Computed values

Task: estimate the optB88-vdW result for tetragonal Hf4ZrAg5 (P4/mmm) (remark: doubtful).
Answer: density of electronic states g(E) within roughly 0.2 eV on either side of the Fermi level 1.013 states/eV per atom

Task: estimate the DFT-r2SCAN result for trigonal Ag2Se (P-3m1).
Answer: cell volume per atom 20.6 Å³/atom
Experimentally, Ag2Se (P212121) has a volume of 19.80 Å³/atom (diffraction).

Q: What does WC give for tetragonal AuCu2Hg (I-4m2)?
A: The ΔEf is -0.05 eV/atom.

Task: estimate the DFT-PBEsol result for tetragonal AuInS2 (P42/m) ((001)-plane biaxial strain: +1%, cell clamped out of plane) (remark: doubtful: it relaxed to a cell whose proportions differ from the given one's by over 8%).
Answer: mh* (harmonic average over directions) 1.029 m0, E_strain 0.091 meV atom⁻¹ and avg. in-plane stress (+ = tension) 0.103 GPa

Q: What does rVV10 give for orthorhombic Mo2ReSnS8 (Amm2)?
A: The cell volume per atom is 19.9 Å³/atom.

Q: What does DFT-r2SCAN give for rhombohedral In3GaAl3P7 (R3m) (under biaxial strain of -1% in the (0001) plane)?
A: The cell volume per atom is 22.3 Å³/atom.

Task: estimate the rev-vdW-DF2 result for trigonal Zr2HfSn2Se10 (P3m1).
Answer: ΔEf -0.95 eV/atom

Q: What does SevenNet-0 (machine-learned potential) give for Ag6In2SnSb (P-6m2)?
A: The cell volume per atom is 22.7 Å³/atom.

Task: estimate the AM05 result for CdAl4P4Se (R3m) (remark: doubtful: it includes the strain energy of another functional's geometry).
Answer: ΔEf -0.51 eV/atom

Q: What does MACE-MPA-0 (machine-learned potential) give for NiF3 (Pm-3m)?
A: The aggregate compressional wave velocity VP is 5.380 km/s, the transverse acoustic velocity vT in polycrystalline form is 3.224 km/s and the elastic Debye temperature θD is 434.9 K.

Task: estimate the MACE-MPA-0 (machine-learned potential) result for monoclinic Mg2MnCdSeTe3 (Pm) (remark: not the ground state).
Answer: cell volume per atom 33.0 Å³/atom

Task: estimate the TASK result for triclinic C5H3ClN2O2 (P1) (under 4 GPa pressure) (remark: doubtful).
Answer: mh* (harmonic average over directions) 1.778 m0

Q: What does DFT-HSE06 give for La2Cu2AlGa5 (Amm2) (+1.2% uniaxial strain along [001])?
A: The cell volume per atom is 19.4 Å³/atom.

Task: estimate the rigid-ion Morse (force field) result for NiO (Pm-3m) (remark: not the ground state).
Answer: cell volume per atom 8.6 Å³/atom
As measured, NiO (Fm-3m) has a volume of 9.11 Å³/atom (diffraction).

Task: estimate the MACE-MPA-0 (machine-learned potential) result for SnSi4Ge5 (Imm2).
Answer: bulk modulus B0 74 GPa

Q: What does DFT-PBEsol give for rhombohedral CsClF2 (R-3m)?
A: The min. optical phonon freq. at Γ (imag. as negative) is 48.27 cm⁻¹.